CrSBr (Pmmn): calculated and measured properties

Band gap: calculated: HSEsol 1.69 eV; r2SCAN 0.94 eV; B3LYP 2.10 eV; LDA 0.00 eV; PBE+D2 0.26 eV; PBEsol 0.20 eV; HSE06 1.76 eV; r2SCAN+rVV10 0.90 eV; vdW-DF-cx 0.15 eV; GW (G₀W₀@HSE06) 2.77 eV; rev-vdW-DF2 0.26 eV; HISS 2.27 eV; MS2 1.40 eV; PBE 0.34 eV | expt.: 1.34 eV (optical gap, 295 K, exciton resonance from polarised reflectance)
Density: calculated: PBE 3.52 g/cm³; rVV10 4.029 g/cm³; r2SCAN 3.86 g/cm³; rev-vdW-DF2 4.116 g/cm³; r2SCAN+rVV10 4.09 g/cm³ | expt.: 4.148 g/cm³ (single crystal, 100 K, X-ray density, single-crystal X-ray diffraction); 4.099 g/cm³ (single crystal, 294 K, X-ray density, single-crystal X-ray diffraction)
Magnon bandwidth: calculated: r2SCAN+rVV10 fit to orders 81 meV; r2SCAN+rVV10 81 meV | expt.: 45 meV (highest magnon energy, roughly, by inelastic neutron scattering, on single crystals)